formula & space group & system & functional & remark & result & experiment \\
\hline
HT-clinoenstatite MgSiO$_{3}$ & - & uniaxial [100] strain of +1% & PET-OMAD-S (machine-learned potential) & - & average volume per atom 10.9 Å³/atom & unstrained MgSiO3 (Pbca): volume 10.42 Å³/atom (diffraction) \\
ordered HgS$_{0.4}$Se$_{0.4}$Te$_{0.2}$ & Imm2, No. 44 & - & PBE & doubtful: it includes the strain energy of another functional's geometry & E$_{f}$ -0.19 eV/atom & - \\
α-Si$_{3}$N$_{4}$ & P31c, No. 159 & uniaxial [1$\bar{1}$00] strain of -2% & PBEsol & - & calculated lowest direct bandgap 4.691 eV & unstrained Si3N4 (P31c): optical gap 5.6 eV (powder, diffuse reflectance edge) \\
Sn$_{2}$Ir & Fm$\bar{3}$m, No. 225 & - & PW91 & - & average volume per atom 22.3 Å³/atom & volume 21.22 Å³/atom (diffraction) \\